Simulation summary

AgAu3S2 (R-3m) by r2SCAN+rVV10 => V/N 23 Å^3/atom
PdCa3Sr (Pm-3m), wavelength: 633, thickness: 10 by PBEsol, from the optical spectrum => intraband plasma energy ħω_p 3.41 eV
Br (Cmcm) by rev-vdW-DF2 => V/N 31 Å^3/atom; vs experiment: Br (Cmce): volume 32.99 Å³/atom (170 K, diffraction)
Ga2SiO5 (P-1) by PBE0 => calculated minimum direct band gap 6.42 eV, mass density 5.11 g/cm³
ScIr3B (Pm-3m) by DFT (r2SCAN) => V/N 14 Å^3/atom; vs experiment: volume 12.79 Å³/atom (diffraction)
LuNiSi2P (Cmmm), no spin by DFT (r2SCAN) => mass density 6.95 g/cm³, atomization energy per atom 5.08 eV atom⁻¹, density of states at the Fermi level 0.17 per eV per atom
CaTlCl3 (Pnma) by DFT (r2SCAN) => high-frequency dielectric constant 3.27
ordered K0.5Na0.5TmPb2 (P4/mmm) by DFT (r2SCAN) (remark: 4f levels left out) => calculated band-gap energy 0.0 eV
Bi (Fm-3m) by DFT (r2SCAN) => formation enthalpy 0.3 eV atom⁻¹
ordered SrIn2.5Al0.5 (P4/mmm) by DFT (r2SCAN) => magnetization M 0.0 μB/atom
half-Heusler SnPtMg by r2SCAN+rVV10 => lowest principal plasma energy 7.42 eV, solar absorptance αs (flat surface) 23 %, middle principal plasma frequency normalised by the highest 1
full-Heusler TlNa2Sb by r2SCAN+rVV10 => formation enthalpy -0.4 eV atom⁻¹
Pt2PaTh (P21/c) by DFT-PBEsol => majority-minus-minority spin polarisation of the current 0.0 %
ThB2P2O10 (P2/c), no spin by DFT (r2SCAN) => V/N 14 Å^3/atom
BaMg2Al2N4 (C2/m) by DFT (r2SCAN) => mass density 4.20 g/cm³, energy relative to competing phases -8 meV/atom, atomization energy per atom 4.74 eV atom⁻¹
Ni3HgBiS2 (R-3m) by DFT-PBEsol => phonon-limited resistivity along the most conductive direction at room temperature 27.39 uOhm cm, maximum-to-minimum directional resistivity ratio 4.48, electron-phonon resistivity at 77 K in the Ziman approximation 6.64 uOhm cm, temperature coefficient of the phonon-limited resistivity at room temperature 0.36 % per K, electron momentum relaxation time at room temperature (Drude model) 12.9 fs, PBEsol plasma energy 3.20 eV
ordered CuI0.5Br0.5 (P3m1) by r2SCAN+D4, averaged at 300 K => avg. mh* 2.04 m_e
CdAu2Th2 (P4/mbm) by DFT (r2SCAN) => V/N 26 Å^3/atom
MoPb2O4F2 (Aea2) by G0W0 with spin-orbit coupling => calculated band-gap energy 4.1 eV
Ta3Sb (Pm-3n) by r2SCAN+rVV10 => formation enthalpy -0.2 eV atom⁻¹
Pb2TlSbS4 (Cm) by DFT (r2SCAN) => calculated minimum direct band gap 1.52 eV
NbOBr3 (P-421m) by the Bethe-Salpeter equation (on r2SCAN's bands) => lowest singlet exciton binding energy from the Bethe–Salpeter equation 0.942 eV, first bright exciton energy above S1 291 meV, total oscillator strength of the first bright excitonic transition 0.68 per nm³, first bright exciton's oscillator strength in its most strongly absorbed polarisation 1.0 per nm³, energy of the lowest singlet exciton relative to the lowest triplet 375.4 meV
KNO (P21/c) by hybrid DFT (HSE06) => calculated band-gap energy 4.0 eV
SnSr3Se4 (R3m) by hybrid DFT (HSE06) => calculated minimum direct band gap 1.21 eV